Computed values

HSE06 gives HfCuSiP (P4/nmm, No. 129) (remark: doubtful: it includes the strain energy of another functional's geometry) a ΔEf of -0.7 eV/atom.
HSE06 gives Hg2BeTe3 (I4/mmm, No. 139) a lowest optical phonon frequency at Γ (imaginary shown as negative) of -309.0 cm⁻¹.
PBEsol+DMFT gives ZrTiCo2 (Fm-3m) a maximum long-time d-shell magnetic moment in the paramagnetic phase of 0.513 μB, a highest instantaneous on-site magnetic moment of the d electrons of 1.617 μB and a mass enhancement factor of 1.716.
MS2 gives Sr2OTe (P4/nmm, No. 129) (at 8 GPa) a strong optical absorption onset E_onset at 10 μm⁻¹ of 3.217 eV, an optical reflectance for 589 nm light of 18.77 %, a RI at 589 nm of 2.529, an extinction coefficient at 589 nm of 0.011, a RI at 193 nm of 2.197 and an extinction coefficient at 193 nm of 1.754.
MACE-MPA-0 (machine-learned potential) predicts that B4PAsSb2 (Amm2, No. 38) has a volume per atom of 15 Å³/atom.
PBEsol gives Ir2AgZn5 (I4/mmm) (on the lattice of Ir2CuZn5) a mean density of states in a window of roughly ±0.2 eV centred on EF of 0.336 states/eV per atom.
r²SCAN predicts that SrBaO4 (C2/m, No. 12) has a transverse sound velocity vt of the polycrystalline aggregate of 2.882 km/s and a θD from elastic constants of 384.7 K.
HSE06 gives PbCd4S3Se2 (I4mm, No. 107) (remark: doubtful: it includes the strain energy of another functional's geometry) a ΔEf of -0.6 eV/atom.
PBEsol gives CoNi4Ag3 (P4mm, No. 99) (+3% biaxial strain in the (100) plane) a net spin moment of 0.5 μB/atom.
r2SCAN+D3(BJ) predicts that In2Ga4Te3S3 (Cm, No. 8) (+2.25% shear strain between [010] and [001]) has a computed bandgap energy of 1.5 eV.
As measured, Nb (bcc, Im-3m) has a bulk modulus of 169 GPa. r²SCAN gives Nb (niobium) (Fd-3m, No. 227) a compression modulus of 176 GPa.
HSE06 gives IrTi7 (Fm-3m, No. 225) (remark: doubtful: it includes the strain energy of another functional's geometry) a ΔEf of -0.1 eV/atom.